Calculated properties

At the r2SCAN0 level, orthorhombic SnSi₃ (Fmm2) shows a calculated band gap of 1.39 eV.

According to HSE06@PBE, tetragonal Al₂SbAs (P4̄m2) has a calculated band gap of 1.30 eV.

At the PBE0@PBE level, antifluorite Li2Te (Fm-3m) shows a calculated band gap of 3.77 eV.

At the PBE+D3(BJ) level, fluorite-type SrCl2 (Fm-3m) (-0.5% biaxial strain in the (110) plane) shows a calculated band gap of 5.21 eV. As measured, unstrained SrCl2 (Fm-3m) has a band gap of 7.5 eV.

According to GW (G₀W₀@PBE), cubic strontium difluoride (Fm3̄m) (under 20 GPa pressure) has a calculated band gap of 11.17 eV.

According to r2SCAN, NaCl-type scandium monoarsenide ((001) plane strained biaxially by -1.2%) has a calculated band gap of 0.00 eV. Measurements on unstrained ScAs (Fm-3m) find a band gap of 0 eV (metallic, no gap).

According to HSE06, rhombohedral Nb₂LiNaO₆ (R3) has a calculated band gap of 5.49 eV.

At the PBEsol level, perovskite KVF3 (Pm-3m) (remark: not the ground state) shows a calculated band gap of 0.55 eV.

At the PBEsol level, trigonal CuScS₂ (P3m1) (uniaxial [0001] strain of -0.8%) shows a calculated band gap of 0.79 eV. Experiment gives unstrained CuScS2 (P3m1) a band gap of 2.05 eV (powder, diffuse reflection spectroscopy).

At the rSCAN level, rhombohedral HfSiC₂ (R3m) shows a calculated band gap of 1.57 eV.

According to HSEsol, cubic dipotassium monosulfide (Fm3̄m) has a calculated band gap of 3.34 eV.

According to LAK, defect chalcopyrite zinc aluminum selenide has a calculated band gap of 3.37 eV. In the lab, it shows a band gap of 3.52 eV (13 K, optical energy gap).